Computed values

Q: What does HSEsol give for LaCoNb2O7Br [P4/mmm] (-1.5% biaxial strain in the (001) plane)?
A: The largest atomic spin magnetic moment is 2.687 μB.

Q: What does PBEsol+SOC give for face-centered cubic Ni (+1% (110) biaxial strain)?
A: The computed bandgap energy is 0.00 eV.
Measurements on unstrained Ni (Fm-3m) find a band gap of 0 eV (a metal, no gap).

Task: estimate the hybrid DFT (HSE06) result for NaAlSiS$_4$ [I$\bar{4}$, #82].
Answer: computed lowest direct band-gap energy E$_{dir}$ 5.186 eV

Task: estimate the r2SCAN+D3(BJ) result for CIN [Pmmn, #59].
Answer: V/N 26.5 Å3/atom

Q: What does DFT (r2SCAN) give for the La-Y-Co compound LaYCo [Immm, #71]?
A: The electronic DOS in a window of about ±0.2 eV centered on the Fermi energy is 0.850 states/eV per atom.

Q: What does DFT (PBEsol) give for the strontium copper oxide Sr$_2$Cu$_3$O$_5$ [Immm, #71]?
A: The V/N is 12.2 Å3/atom.

Q: What does HISS give for tetragonal CHN (at a pressure of 0.5 GPa)?
A: The computed lowest direct band-gap energy E$_{dir}$ is 9.479 eV.

Task: estimate the DFT (r2SCAN) result for the V-Ru-Fe compound V$_3$Ru$_2$Fe$_2$ [C2/m, #12] (all spins aligned parallel).
Answer: largest atomic spin magnetic moment 2.666 μB

Q: What does DFT (r2SCAN) give for ordered Cu$_2$HgSi$_{0.5}$Ge$_{0.5}$S$_2$Se$_2$ [P1, #1] (-1.6% (010) biaxial strain)?
A: The computed lowest direct band-gap energy E$_{dir}$ is 0.292 eV.

Q: What does DFT (r2SCAN) give for the rhodium lead sulfide Rh$_3$Pb$_2$S$_2$ [R$\bar{3}$m, #166] (+0.8% (0001) biaxial strain)?
A: The electronic DOS in a window of about ±0.2 eV centered on the Fermi energy is 0.565 states/eV per atom, the strain energy E$_s$ is 1.521 meV per atom and the direction-averaged in-plane stress σ$_{ip}$ (positive for tension) is 1.389 GPa.

Task: estimate the HISS result for C8H10N2 [P21/c] (at 6 GPa).
Answer: computed lowest direct band-gap energy E$_{dir}$ 7.634 eV and hole conductivity effective mass (directional harmonic mean) 1.169 m_e

Q: What does PET-MAD-S 1.6 (machine-learned potential) give for AgLi$_2$AsTe$_4$ [I$\bar{4}$2m, #121]?
A: The V/N is 30.0 Å3/atom.